rigid-ion Morse (force field) gives ZrGeO4 (space group I41/a) (+4.5% shear strain between [100] and [001]) an energy relative to the unstrained cell of 5.944 meV/atom and a shear stress of 3.990 GPa.
DFT-r2SCAN gives TiNiSi-type MnCoSi (+2% uniaxial strain along [010], other dimensions held) a mean distance to the nearest neighbour of 2.365 Å, a shortest distance from Si to its first shell of neighbours of 2.264 Å and a longest distance from Si to its first shell of neighbours of 2.587 Å.
DFT (LDA) gives tetragonal FePt₄Zn (space group P4/mmm) an elastic constant C13 of 207.0 GPa, an elastic constant C33 of 334.6 GPa, an elastic constant C44 of 104.2 GPa, a largest spin moment on one atom of 2.816 μB, a magnetocrystalline anisotropy (positive for an easy axis) of 0.639 meV/atom and a magnetocrystalline anisotropy per volume (positive for an easy axis) of 7.433 MJ/m³.
PET-OMat-S (machine-learned potential) gives Sc3InN4 (space group Pm-3m) (+1% biaxial strain in the (001) plane) a volume of 12.1 Å³/atom.
DFT-HSE06 predicts that tetragonal LuMn₂Sn₂ (space group I4/mmm) (-3% biaxial strain in the (100) plane) (remark: not the ground state) has a calculated band gap of 0.00 eV.
DFT-PBEsol predicts that zircon-type LuAsO₄ has a volume of 12.7 Å³/atom. When it is measured, the volume is 12.53 Å³/atom (diffraction).
PBEsol+DMFT predicts that rhombohedral V₅C₃P₂ (space group R-3m) has a largest lasting moment of a d shell in the paramagnet of 0.201 μB, a largest instantaneous moment of a d shell of 1.765 μB and a mass enhancement of the quasiparticles of 1.209.
DFT-PBEsol gives monoclinic NiV₂S₄ (space group C2/m) (on the lattice of NiAl2S4) a magnetic moment of 0.00 μB/atom.
rev-vdW-DF2 predicts that ε-InSe (+3.6% uniaxial strain along [11-20], other dimensions held) has an energy relative to the unstrained cell of 6.566 meV/atom and a uniaxial stress, positive in tension of 1.895 GPa.
DFT-r2SCAN gives orthorhombic TiMnFe₂Ir₂Al₂ (space group Fmm2) a largest spin moment on one atom of 3.257 μB.
BEEF-vdW predicts that tetragonal Cu₅Zn₄Sn (space group P4/mmm) (remark: doubtful: it includes the strain energy of another functional's geometry) has a formation energy of 0.01 eV/atom.
DFT-r2SCAN gives hexagonal MgHfTe₂ (space group P6₃/mmc) an elastic constant C33 of 123.8 GPa, an elastic constant C44 of 48.49 GPa, a Poisson's ratio (Hill average) of 0.275, a longitudinal speed of sound in a polycrystal of 3.980 km/s, a transverse speed of sound in a polycrystal of 2.217 km/s and an elastic Debye temperature of 251.9 K.
DFT-r2SCAN gives tetragonal HfCuIr₂Co₂Al₂ (space group P-4m2) (remark: doubtful: it includes the strain energy of another functional's geometry) a formation energy of -0.57 eV/atom.
DFT-PBEsol gives hexagonal VPd₃ (space group P6₃/mmc) a volume of 14.1 Å³/atom. Measurements on VPd3 (I4/mmm) find a volume of 14.34 Å³/atom (diffraction).
AK13 predicts that BaP (space group P-6m2) has a calculated smallest direct gap of 1.838 eV.
r2SCAN+rVV10 predicts that cubic SiSe₂ (space group Pa-3) (remark: doubtful: it includes the strain energy of another functional's geometry) has a formation energy of -0.01 eV/atom. As measured, SiSe2 (Ibam) has a formation enthalpy of -180 kJ/mol, or -0.61 eV/atom (298 K, thermochemical tables).